Simulation summary

1. Li4NH, (001) film, about 10 Å thick, with Ag for the outermost Li: WC ionization potential 4.79 eV
2. MnP₂SnSeS₅, two-dimensional structure: DFT-LDA net magnetic moment 0.50 μB per atom
3. orthorhombic tridymite (silica) (C222₁), (110) facet, 4.4 Å film: PBE+D3 (remark: doubtful: it includes the strain energy of another functional's geometry) surface energy 0.69 J/m² [measured: SiO2 (amorphous): mean surface energy = 0.27 J/m² (surface enthalpy)]
4. ordered AgAsS₁.₅Se₁.₅ (Cm): r²SCAN (remark: doubtful: it includes the strain energy of another functional's geometry) formation energy -0.01 eV per atom
5. BaCdPF (P4/nmm), neutral vacancy on the F sublattice, 32-atom cell, from the pure elements: r²SCAN+D3(BJ)-ATM formation energy 6.76 eV
6. ordered Sn₀.₇₅Ge₀.₂₅O₂ (Immm), neutral Ge antisite on the Sn site (site 2 of 2), 24-atom cell: GGA-PBEsol calculated widest gap near the Fermi level 0.568 eV, calculated gap between filled and empty levels 0.568 eV
7. yttrium hexaboride (YB₆) (Pm3̄m): GGA-PBEsol density of states within about 0.4 eV of the Fermi level 0.121 states/eV per atom
8. ZnLa₂TiO₆ (R3̄), neutral Zn antisite on the La site, 30-atom cell: HSE (remark: doubtful) net spin moment of the cell 1 μB
9. Ge2SSe (Pmc21), sheet, 1 layer: HSE06@PBE ionization potential 4.93 eV [measured: Ge2SSe (alloy, Pnma): ionisation energy = 5.6 eV (XPS)]
10. Sc3Al, (111) film, about 10 Å thick, with Zr for the outermost Sc: MS2 density of states within about 0.2 eV of the Fermi level 1.237 states/eV per atom
11. cotunnite-type barium chloride, (010) facet, 7.0 Å film: PET-OMat-S+D3(BJ) (machine-learned potential) surface energy 0.42 J/m²
12. CdPbSeTe (P3m1), (112̄0) facet, 11.6 Å film: PET-OMAD-S+D3(BJ) (machine-learned potential) surface energy 0.35 J/m²
13. ε-tantalum nitride (P6̄2m), (101̄0) facet, 7.5 Å film: PET-OMat-S (machine-learned potential) surface energy 2.13 J/m²
14. Mg7ZnO8 (Cmmm), F substituting for O (site 3 of 4), 1 in 16: DFT-LDA calculated widest gap near the Fermi level 3.197 eV, calculated gap between filled and empty levels 0.000 eV
15. LiNiCdIn (F4̄3m), (110) facet, 4.5 Å film: PET-OMat-S (machine-learned potential) surface energy 0.77 J/m²
16. PtZnO₂ (P4/nmm), two-dimensional structure, 2 layers: GGA-PBE electron affinity 5.06 eV
17. RuCuAl₂ (P4/mmm): GGA-PBE density of states within about 0.2 eV of the Fermi level 0.300 states/eV per atom, mean Fermi velocity 6.600 10⁵ m/s
18. fcc cobalt, (110) facet, 6.1 Å film: EAM (force field) surface energy 2.28 J/m² [measured: Co (Fm-3m): mean surface energy = 2.282 J/m² (high temperature, near melting point)]
19. AlInO₃ (R3c), (112̄0) facet, 10.3 Å film: GGA-PBEsol mean distance to the nearest neighbour 1.913 Å, distance between the film's outermost nuclei 9.548 Å, shortest distance between two atoms 1.809 Å
20. ordered W₀.₅Mo₀.₅Te₂ (Pmmn): rev-vdW-DF2 lattice constant a 3.536 Å, lattice constant b 14.08 Å, lattice constant c 6.126 Å, density 8.604 g/cm³, mean distance to the nearest neighbour 2.733 Å, mean spacing of the layers 7.042 Å
21. ordered CdS₀.₅Se₀.₅ (R3̄m): PW91 (remark: doubtful) density of states within about 0.4 eV of the Fermi level 0.123 states/eV per atom
22. Ge₃CSi₄O₁₆ (C2): GGA-PBE energy of mixing from GeSiO4 and CSiO4 in the C2221 structure 5.193 meV/atom
23. IrCuAl₄ (R3̄m), (112̄0) facet, 6.2 Å film: PET-OMAD-S (machine-learned potential) surface energy 1.44 J/m²
24. MgPbO₂ (P4/nmm), (100) facet, 9.6 Å film: PBEsol+D3(BJ) (remark: doubtful: it includes the strain energy of another functional's geometry) surface energy 1.18 J/m²